Calculated properties

Cu3VSe4 (P-43m) was studied in DFT-r2SCAN, where its lattice constant a equals 5.584 Å. Measurements on Cu3VSe4 (P-43m) find a = 5.569 Å (sulvanite type). Within DFT-r2SCAN, substitutional Zr on the Ti site in a sheet of TiCl2 (1 out of 12) is found to have a lattice constant a of 3.279 Å, a height between the outermost atoms of 3.257 Å, a mean distance from the doped site to its 6 nearest neighbours of 2.549 Å and a change in area per atom of 0.841 %. Within DFT-r2SCAN, Ru2Rh3CoAl6 (I4/mmm) is found to have a lattice constant a of 4.180 Å and a lattice constant c of 17.72 Å. Mn2CoAl (F-43m) was studied in DFT-r2SCAN (remark: doubtful: the run may have ended in a false, metastable or unconverged electronic or spin state), where its lattice constant a equals 5.908 Å. As measured, Mn2CoAl (F-43m) has a = 5.798 Å (polycrystal, powder X-ray diffraction). Within DFT-PBEsol, substitutional Ce on the Y site in YCoGe (P4/nmm) (1 out of 8) is found to have a lattice constant a of 4.035 Å, a lattice constant c of 6.513 Å, a mean distance from the doped site to its 10 nearest neighbours of 2.974 Å and a change in volume per atom of 1.126 %. Within DFT-r2SCAN, substitutional Pt on the Ir site in SrIr2O6 (P-31m) (1 out of 6) (remark: doubtful) is found to have a lattice constant a of 5.298 Å, a lattice constant c of 5.231 Å, a mean distance from the doped site to its 6 nearest neighbours of 2.002 Å and a change in volume per atom of 0.319 %. Within DFT-r2SCAN, Sc substituting for Sr in SrYGa4 (I-4m2) (1 in 5) is found to have a lattice constant a of 4.212 Å, a lattice constant c of 14.95 Å, a mean distance from the doped site to its 12 nearest neighbours of 3.142 Å and a change in volume per atom of -2.915 %. Within DFT-r2SCAN, substitutional I on the Te site (site 1 of 5) in CdHg5SeTe5 (P1) (1 out of 10) is found to have a lattice constant a of 4.667 Å, a lattice constant b of 8.032 Å, a lattice constant c of 12.20 Å, a mean distance from the doped site to its 4 nearest neighbours of 3.208 Å and a change in volume per atom of 2.381 %. Within DFT-r2SCAN, Mn substituting for Cu (next to 6 Co and 6 Cu) in Co3Ag3Cu2 (R3m) (25% Mn) is found to have a lattice constant a of 2.696 Å, a lattice constant c of 52.36 Å, a mean distance from the doped site to its 12 nearest neighbours of 2.623 Å and a change in volume per atom of 1.198 %. Bi substituting for Ti in TiMnTe4 (P-3m1) (1 in 4) was studied in r2SCAN+rVV10, where its lattice constant a equals 3.979 Å, its lattice constant c equals 12.28 Å, its mean distance from the doped site to its 6 nearest neighbours equals 3.003 Å and its change in volume per atom equals 3.567 %. Within DFT-r2SCAN, substitutional Al on the As site in Y2ScAs2 (P4/mbm) (1 out of 12) is found to have a lattice constant a of 7.537 Å, a lattice constant c of 4.033 Å, a mean distance from the doped site to its 9 nearest neighbours of 2.984 Å and a change in volume per atom of 0.749 %. Within DFT-PBEsol, MnPd4Cu4 (I4/mmm) is found to have a lattice constant a of 7.859 Å, a lattice constant c of 3.801 Å, a density of 10.39 g/cm³, a mean distance to the nearest neighbour of 2.559 Å and a shortest distance between two atoms of 2.533 Å. Within DFT-PBEsol, substitutional vanadium on the Nb site in HfNb2Fe9 (R-3m) (1 out of 6) (remark: doubtful) is found to have a lattice constant a of 4.701 Å, a lattice constant c of 22.99 Å, a mean distance from the doped site to its 16 nearest neighbours of 2.790 Å and a change in volume per atom of -0.712 %. Ag2HgSiOTe3 (Cm) was studied in DFT-HSE06, where its lattice constant a equals 9.393 Å, its lattice constant b equals 8.569 Å, its lattice constant c equals 7.160 Å, its density equals 6.080 g/cm³, its mean distance to the nearest neighbour equals 2.292 Å and its β of the conventional cell equals 126.9 °. Pd12In3Sn (P4/mmm) was studied in DFT-r2SCAN, where its lattice constant a equals 4.004 Å and its lattice constant c equals 15.96 Å. Within DFT-HSE06, substitutional Ge on the Zn site in ZnO2 (Pa-3) (1 out of 8) is found to have a lattice constant a of 4.946 Å, a mean distance from the doped site to its 6 nearest neighbours of 2.270 Å and a change in volume per atom of 3.777 %.